At the r2SCAN+U level, O13 Si4 V4 [No. 2] shows a calculated band gap of 0.15 eV.

According to DFT-r2SCAN, Ac1 O3 Rh1 [No. 62] has a calculated band gap of 0.69 eV.

According to DFT-r2SCAN, Li1 Y1 [No. 12] has a calculated band gap of 0.00 eV.

According to DFT-r2SCAN, La1 O6 Sc2 Y1 [No. 31] has a calculated band gap of 4.74 eV.

At the DFT-r2SCAN level, Cu1 Ga1 O3 [No. 148] shows a calculated band gap of 1.18 eV.

According to DFT-r2SCAN, LaFeSiH [P4/mmm] has a calculated band gap of 0.00 eV. When LaFeSiH (ZrCuSiAs type, P4/nmm) is measured, the band gap is 0 eV (a metal, no gap).

At the DFT-r2SCAN level, Cs2KZrSF5 [I4mm] shows a calculated band gap of 4.05 eV.

According to DFT-r2SCAN, Ni9 S4 Se2 [No. 150] has a calculated band gap of 0.00 eV.

At the r2SCAN+rVV10 level, Fe1 S4 Y2 [No. 166] shows a calculated band gap of 0.87 eV.

According to DFT-HSE06, Mg1 Nd1 O6 Os1 Pb1 [No. 4] (remark: 4f levels left out) has a calculated band gap of 2.19 eV.

At the DFT-r2SCAN level, Ru1 Sc1 Sn2 [No. 164] shows a calculated band gap of 0.00 eV.

According to DFT-HSE06, aluminium orthoborate [No. 9] has a calculated band gap of 8.04 eV.

At the DFT-HSE06 level, NaCl-type gadolinium(III) nitride shows a calculated band gap of 0.00 eV. In experiments on GdN (Fm-3m), the band gap is 0.95 eV (film, 95 nm, optical absorption).

According to DFT-HSE06, B5 O20 Ta3 Ti1 W1 [No. 44] has a calculated band gap of 3.56 eV.

According to r2SCAN0, lithium aluminum hexafluoride [No. 12] has a calculated band gap of 12.14 eV.

At the DFT-r2SCAN level, F1 Fe2 O5 Pr1 Sr1 [No. 44] (remark: 4f levels left out) shows a calculated band gap of 1.54 eV.